DFT results

crystal, symmetry, case, functional, remark, volume [Å³/atom], experimental value
AuAg2In, I4/mmm, -, mBEEF, -, 18.2, -
In2O3, Pnnm, -, HSE06, -, 17.8, In2O3 (R-3c): volume 12.61 Å³/atom (diffraction)
HfPt7, Fm-3m, -, SCAN, -, 15.2, -
TaNb2Co2Mo, Cmmm, -, GGA-PBEsol, -, 14.6, -
Mo2WRh5, Amm2, -, r²SCAN-L, -, 14.6, -
ScTiCuGa, P4mm, -, MACE-MPA-0 (machine-learned potential), doubtful: it relaxed to a cell whose proportions differ from the given one's by over 8%, 16.5, -
Hf3TaPt8, Immm, -, MACE-MPA-0 (machine-learned potential), -, 17.2, -
Ga7P3As2Sb2, R3m, -, GFN1-xTB (tight binding), -, 24.7, -
ScInZnSe3, Cmcm, +1% biaxial strain in the (010) plane, r²SCANh, -, 25.2, -
vacancy-ordered double perovskite Rb2SnBr6, Fm-3m, +1.5% biaxial strain in the (001) plane, GGA-PBEsol, -, 33.8, -
θ-Al2Cu, -, -, PET-OMAD-S (machine-learned potential), -, 14.5, volume 14.96 Å³/atom (diffraction)
Ta2NbN3, P-62c, -, GGA-PBEsol, -, 11.2, -
CaMg3, Fm-3m, -, GGA-PBEsol, -, 25.5, -
ordered Mg0.2Zn0.8Se0.4Te0.6, I-4m2, -, HSE06, -, 27.3, -
HgSiS, Pmn2_1, -, GGA-PBEsol, -, 20.5, -
ordered Ba0.5Sr0.5ZnSi0.5Ge0.5, P3m1, -, LDA, -, 24.0, -
YGaTe2, Amm2, -, PET-MAD-S 1.6 (machine-learned potential), -, 27.3, -
In4LaY, F-43m, -, HSE06, -, 26.3, -
CaZn2SiAs, I4mm, -, HSE06, -, 19.4, -
Y2PBi, P4/nmm, -, GGA-PBEsol, -, 29.2, -
Nb3Co2Ga3, P-62m, -, LDA, doubtful, 14.4, -
TiPd2Sn, I4/mmm, -, PET-MAD-S 1.6 (machine-learned potential), -, 16.5, -
Pd2Cd5Ag, Cmmm, -, r²SCAN+SOC, -, 18.1, -
W7Ge, Pm-3, -, rVV10, -, 16.4, -
ordered Ge0.75Si0.25, P-4m2, -, PET-OMat-S (machine-learned potential), -, 22.9, -
K2AlInTe4, I-42m, -, LDA, -, 31.0, -
Cu6BSn2, Fm-3m, -, GGA-PBEsol, -, 13.4, -
SrGeBr6, Fm-3m, -, HSE06, -, 42.0, -
HfSe2, Pbca, -, HSE06, -, 22.6, -
delta′-NbN, P63/mmc, at 2.5 GPa, GGA-PBEsol, -, 10.3, NbN (P63/mmc) at ambient pressure: volume 10.55 Å³/atom (diffraction)
Mg2KInS4, I-42m, -, GGA-PBEsol, -, 24.6, -
SrSnSSe, Pmm2, -, PET-OMAD-S (machine-learned potential), -, 27.3, -